DFT results

HSE06 predicts that Rb$_2$AuI (R$\bar{3}$m, No. 166) has a theoretical minimum direct energy gap of 3.525 eV.

HSE06 predicts that BNbO4 (I41/amd) has a theoretical minimum direct energy gap of 4.268 eV.

HSE06 gives Sr$_2$ZnAs$_2$ (P3m1, No. 156) a theoretical minimum direct energy gap of 0.302 eV.

HSE06 gives Cd3HgZn2Te6 (P3m1) a theoretical minimum direct energy gap of 1.072 eV.

When GaAl2N3 (alloy, P63mc) is measured, the band gap is 4.87 eV (film, optical transmittance and reflectance). HSE06 predicts that GaAl$_2$N$_3$ (I$\bar{4}$m2, No. 119) (uniaxially strained by -4.5% along [001]) has a theoretical minimum direct energy gap of 4.623 eV.

B3PW91 gives ZnAlNO (Pmc21) a theoretical minimum direct energy gap of 4.188 eV.

HISS+SOC gives Zn$_2$Hg$_4$Se$_3$S$_3$ (P1, No. 1) (using the Cd$_2$Hg$_4$Se$_3$S$_3$ cell parameters) a theoretical minimum direct energy gap of 1.037 eV.

OFR2 predicts that LaCO$_3$F (P$\bar{6}$2m, No. 189) has a theoretical minimum direct energy gap of 4.621 eV.